DFT results

tetragonal VMg₂O₄ in I4₁/amd was studied in r2SCANh, where its theoretical electronic band gap equals 1.6 eV.
Within HSE06 hybrid DFT, monoclinic K₂TeBr₆ is found to have a theoretical electronic band gap of 2.8 eV. Experiment gives it an optical gap of 2.17 eV (optical).